PBE+D3 run on zinc-blende ZnS (space group No. 216), +0.75% uniaxial strain along [111] finished: calculated smallest direct gap = 2.324 eV; vs lab value: unstrained ZnS (β, F-43m): band gap 3.6 eV (0 K)
PET-OMat-S (machine-learned potential) run on B2 AgCd finished: volume = 19.5 Å³/atom; vs lab value: volume 18.46 Å³/atom (diffraction)
PET-OMat-S (machine-learned potential) run on Al₂AsSb (space group No. 115) finished: shear modulus (Hill average) = 32.75 GPa, Young's modulus (Hill average) = 82.56 GPa, elastic constant C11 = 107.7 GPa, elastic constant C12 = 22.57 GPa, elastic constant C13 = 42.13 GPa, elastic constant C33 = 87.76 GPa
PBEsol run on hexagonal diamond elemental silicon (space group No. 194) finished: bulk modulus = 93 GPa; vs lab value: Si (diamond, Fd-3m): bulk modulus 97.7 GPa (0 K)
rSCAN run on B3 zinc(II) oxide, +3% biaxial strain in the (111) plane, other dimensions held finished: calculated band gap = 1.01 eV; vs lab value: unstrained ZnO (zinc blende, F-43m): band gap 3.27 eV
PBEsol run on rock-salt cadmium(II) sulfide (remark: without LO-TO splitting) finished: top optical phonon = 144 cm-1; vs lab value: CdS (F-43m): highest zone-centre phonon 246 cm⁻¹ (film, 4.1 nm, 100 K, in situ resonant Raman)
PBEsol run on PtAu (space group No. 123) finished: density = 20.39 g/cm³, mean distance to the nearest neighbour = 2.798 Å, lattice constant a = 2.798 Å, lattice constant c = 4.079 Å, mean distance from the Au site to its 12 nearest neighbours = 2.827 Å
PBEsol run on Pb2SSe (space group P3m1) finished: energy of formation = -0.41 eV/atom